## Ga2AlBN4 in R3m, no. 160
r2SCAN+SOC results
volume: 10 Å³/atom

## Si3C in P3m1, at 5 GPa
Tersoff (force field) results
volume: 14 Å³/atom

## GaAlN2 in R-3m
PBEsol results
volume: 9 Å³/atom

## B20 RuSi
CHGNet 0.3.0 (machine-learned potential) results
volume: 13 Å³/atom

## ScAlRh2 in Fm-3m, no. 225
rev-vdW-DF2 results
volume: 15 Å³/atom

## C15 NbCo2
r2SCAN-L results
volume: 13 Å³/atom
experiment: volume 12.95 Å³/atom (diffraction)

## cubic antiperovskite Ni3InC
WC results
volume: 11 Å³/atom

## WAl3 in Pmm2, no. 25
EAM (force field) results
remark: doubtful: it relaxed to a cell whose proportions differ from the given one's by over 8%
volume: 17 Å³/atom

## La2YAlO6 in R-3, no. 148
PBEsol results
volume: 13 Å³/atom

## PtNi in R-3m, no. 166, (11-20) biaxial strain, ε = +1%
r2SCAN results
volume: 14 Å³/atom

## BaMnP in P4/nmm, no. 129
SevenNet-0 (machine-learned potential) results
volume: 25 Å³/atom

## Fe3Co4Ge in P4/mmm, no. 123
r2SCAN+rVV10 results
volume: 11 Å³/atom

## ordered Cd0.25Zn0.75O in P-4m2, no. 115, +0.5% uniaxial deformation along [001]
PBEsol results
volume: 13 Å³/atom

## V3Co4Zn in R-3m
MACE-MPA-0 (machine-learned potential) results
volume: 12 Å³/atom

## MgAuSb in F-43m, no. 216
r2SCAN+SOC results
volume: 23 Å³/atom

## delta-WN in P-6m2, no. 187
SCAN results
volume: 10 Å³/atom
experiment: volume 10.23 Å³/atom (diffraction)

## Li3MoSe3F3 in R3, no. 146
PBEsol results
volume: 16 Å³/atom

## ordered Mg0.75Hg0.25Se in R-3m, no. 166
BEEF-vdW results
volume: 22 Å³/atom

## Ba2RuAgC in P4/mmm
SOGGA results
volume: 25 Å³/atom

## Sn2HfS2Se4 in P3m1, no. 156
optB88-vdW results
volume: 26 Å³/atom

## Ag2CaSnCl6 in R3, no. 146
r2SCAN+SOC results
volume: 27 Å³/atom

## Cs2NaAsBr6 in Fm-3m
r2SCAN results
volume: 34 Å³/atom

## La3P2Se in C2/m, no. 12
r2SCAN results
volume: 28 Å³/atom

## ScAg4Al in F-43m, no. 216
PBEsol results
volume: 18 Å³/atom

## BeCu2SnSe4 in I-4, no. 82
LDA results
volume: 20 Å³/atom

## SnSiC in P-3m1, no. 164
HSE12s results
volume: 18 Å³/atom

## B2NP in P3m1, no. 156, (10-10) biaxial strain, ε = +2%
r2SCAN results
volume: 9 Å³/atom

## NaAgZnSnS4 in I-4, no. 82
PET-OMat-S (machine-learned potential) results
volume: 24 Å³/atom

## Ga2Se2S in Cm, no. 8
r2SCAN+D3(BJ) results
volume: 22 Å³/atom

## Sc2PN in P4/mmm
HISS results
volume: 15 Å³/atom

## MgHf2C in P63/mmc, no. 194
revTPSS results
volume: 18 Å³/atom

## H4SnP2F2 in C2/m, no. 12
r2SCAN+D3(BJ) results
volume: 14 Å³/atom